* Mo$_2$RhTlO$_8$ (space group P$\bar{3}$m1): HSE06 hybrid DFT calculated direct band gap 3.56 eV, calculated SOC-corrected band gap 3.44 eV, calculated direct band gap with SOC 3.55 eV
* SnScCuS$_3$ (space group Pnma): r2SCAN meta-GGA calculated direct band gap 1.70 eV, calculated SOC-corrected band gap 1.65 eV
* CdRbCs$_2$F$_5$ (space group Immm): HSE06 hybrid DFT calculated direct band gap 6.37 eV, calculated SOC-corrected band gap 6.16 eV
* TlNaCs$_2$Sb$_2$ (space group Ibam): r²SCAN+rVV10 calculated direct band gap 0.50 eV, calculated SOC-corrected band gap 0.26 eV
* CuPS3 (space group C2/m): HSE06 hybrid DFT calculated direct band gap 2.12 eV, calculated SOC-corrected band gap 1.69 eV; vs measured: CuPS3 (P42/mnm): band gap = 2.2 eV (298 K, UV-vis diffuse reflectance)
* Cu$_2$YbLa$_3$O$_8$ (space group P4mm): HSE06 hybrid DFT calculated direct band gap 2.59 eV
* HfSrS$_3$ (space group P2$_1$/m): HSE06 hybrid DFT calculated direct band gap 2.05 eV, calculated SOC-corrected band gap 1.84 eV, calculated direct band gap with SOC 2.05 eV
* ordered Hg$_{0.5}$Cd$_{0.5}$Cl (space group R$\bar{3}$m): HSE06 hybrid DFT calculated direct band gap 2.92 eV, calculated SOC-corrected band gap 1.74 eV, calculated direct band gap with SOC 2.85 eV
* MgMnSnF6 (space group P312): r²SCAN+U calculated direct band gap 4.00 eV, calculated SOC-corrected band gap 3.51 eV
* SrP$_3$N$_6$H (space group P2$_1$/c): HSE06 hybrid DFT calculated direct band gap 5.88 eV, calculated SOC-corrected band gap 5.86 eV
* monoclinic lithium iron zirconium oxide (Li4FeZrO6) (space group C2): HSE06 hybrid DFT calculated direct band gap 1.89 eV
* TiZnAc$_2$O$_6$ (space group P4mm): r2SCAN meta-GGA calculated direct band gap 2.99 eV, calculated SOC-corrected band gap 2.21 eV
* Na$_2$Ge$_2$Se$_5$ (space group Pna2$_1$): r²SCAN+rVV10 calculated direct band gap 1.91 eV
* InMnSr$_2$S$_5$ (space group Cmc2$_1$): HSE06 hybrid DFT calculated direct band gap 0.62 eV
* Be2GeCl6 (space group C2/c): r2SCAN meta-GGA calculated direct band gap 3.66 eV
* C$_{12}$H$_{10}$Br$_2$ (space group C2/c): HSE06 hybrid DFT calculated direct band gap 3.74 eV, calculated SOC-corrected band gap 3.69 eV
* Ta$_4$HfBa$_3$O$_{15}$ (space group Pc): HSE06 hybrid DFT calculated direct band gap 4.21 eV, calculated SOC-corrected band gap 3.84 eV, calculated direct band gap with SOC 4.14 eV
* Sc$_3$SBr$_4$Cl$_3$ (space group P3m1): HSE06 hybrid DFT calculated direct band gap 3.84 eV, calculated SOC-corrected band gap 3.70 eV, calculated direct band gap with SOC 3.70 eV
* V$_2$Mn$_2$O$_7$ (space group P2$_1$/c): r²SCAN+U calculated direct band gap 1.79 eV; vs measured: V2Mn2O7 (phase not stated): smallest direct gap = 1.75 eV (film, optical, Tauc plot)
* K2NaAsCl6 (space group R-3): r²SCAN+rVV10 calculated direct band gap 3.60 eV
* BaNi2Sn2O7 (space group I4/mmm): GW (G0W0 from r²SCAN) calculated direct band gap 2.55 eV, calculated SOC-corrected band gap 2.46 eV, quasi-particle pole strength at the valence band top 0.70, Z(CBM) 0.82
* RbTiSnCl6 (space group C2): HSE06 hybrid DFT calculated direct band gap 2.77 eV, calculated SOC-corrected band gap 2.72 eV
* Pu$_2$ULaO$_8$ (space group Pmmm): r²SCAN+U calculated direct band gap 1.16 eV, calculated SOC-corrected band gap 1.05 eV
* TiTl$_2$KBr$_6$ (space group P$\bar{1}$): r²SCAN+U+rVV10 calculated direct band gap 1.73 eV, calculated SOC-corrected band gap 1.49 eV
* UH4I5 (space group I4): HSE06 hybrid DFT calculated direct band gap 1.63 eV
* RhMgBa$_2$O$_6$ (space group Fm$\bar{3}$m): HSE06 hybrid DFT calculated direct band gap 1.00 eV
* Na3Pa2ZrTe6 (space group C2/m): HSE06 hybrid DFT calculated direct band gap 0.37 eV
* SnCdCu$_2$Te$_3$Se (space group Cm): HSE06 hybrid DFT calculated direct band gap 0.65 eV, calculated SOC-corrected band gap 0.49 eV, calculated direct band gap with SOC 0.49 eV
* Sr$_2$RaS$_3$ (space group P$\bar{3}$m1): HSE06 hybrid DFT calculated direct band gap 3.59 eV, calculated SOC-corrected band gap 3.21 eV, calculated direct band gap with SOC 3.49 eV
* WO$_3$ (space group Pbcm): GW (G0W0 from r²SCAN) calculated direct band gap 3.01 eV, quasi-particle pole strength at the valence band top 0.73, Z(CBM) 0.79, calculated SOC-corrected band gap 2.92 eV, calculated direct band gap with SOC 2.95 eV; vs measured: WO3 (P21/c): smallest direct gap = 3.5 eV (direct optical gap, photoelectrochemical); WO3 (phase not stated): band gap = 2.8 eV (orthorhombic)
* Tl2TbDyS4 (space group P2/m): r²SCAN+rVV10 (remark: 4f levels left out) calculated direct band gap 1.90 eV, calculated SOC-corrected band gap 1.61 eV, calculated direct band gap with SOC 1.88 eV
* Al$_2$ZnSe$_2$S$_2$ (space group C2): GW (G0W0 from r²SCAN) calculated direct band gap 4.31 eV, quasi-particle pole strength at the valence band top 0.79, Z(CBM) 0.81, calculated SOC-corrected band gap 4.22 eV, calculated direct band gap with SOC 4.27 eV